## (S4)(S6)(As4O6)2 (Cm)
HSE06+D3 results
formation energy: -0.7 eV/atom

## rhombohedral Hf3O(11-26) surface (R-3c)
DFT-r2SCAN results
work function: 3.4 eV

## monoclinic ScAsTe3 (C2/m)
DFT-HSE06 results
computed least direct gap: 0.64 eV

## HfCoAs (F-43m), temperature: 300
Boltzmann equation in PET-MAD, on a structure that the potential relaxed and DFT didn't results
share of the lattice thermal conductivity that is tunnelling between modes at 300 K by the Boltzmann equation in a learned potential: 0.37 %
share of the heat-carrying phonons' scattering that is by four-phonon collisions at 300 K by the Boltzmann equation in a learned potential: 4.3 %
free path beyond which half of the heat is carried at 300 K by the Boltzmann equation in a learned potential: 58.8 nm
lattice thermal conductivity along a at 300 K by the Boltzmann equation in a learned potential: 12.95 W/(m K)
lattice thermal conductivity along b at 300 K by the Boltzmann equation in a learned potential: 12.95 W/(m K)
lattice thermal conductivity along c at 300 K by the Boltzmann equation in a learned potential: 12.95 W/(m K)

## tetragonal MgZr4C5 (I4/m)
DFT-r2SCAN results
bulk modulus: 195 GPa

## hexagonal Li3Zn2Sn4(0001) surface (P63/mmc)
DFT-r2SCAN results
surface energy: 0.3 J/m2

## Sc6CrS8 (I4/mmm)
DFT-r2SCAN results
width of the hyperbolic range of photon energy: 0.00 eV
chroma C*: 30
lightness L*: 41
redness a*: 30
yellowness b*: -5
least plasma energy over polarisations: 4.45 eV

## orthorhombic Zn3AsS2 (Imm2)
DFT-r2SCAN results
formation energy: -0.6 eV/atom

## monoclinic TiNbO4 (Pc)
r2SCAN+U results
volume: 11 Å³/atom

## PdAl2O4 (I-42d), (411) surface
DFT-r2SCAN results
remark: may be polar
surface energy: 1.5 J/m2

## cubic LiWAs (F-43m)
r2SCAN+rVV10 results
net magnetic moment: 0.5 μB/atom

## RuP (P-1), (100) surface
DFT-r2SCAN results
work function: 5.2 eV

## AgBiTeSe (R3m)
DFT-PBEsol results
volume: 26 Å³/atom

## tetragonal ZnAl2Te4 (P-42c)
DFT-HSE06 results
volume: 31 Å³/atom

## delafossite CuGaO2 (R-3m)
DFT-r2SCAN results
bulk modulus: 175 GPa
expt.: bulk modulus 202 GPa (delafossite, powder)

## rhombohedral Al8C5S2 (R-3m)
HSE06+D3 results
volume: 13 Å³/atom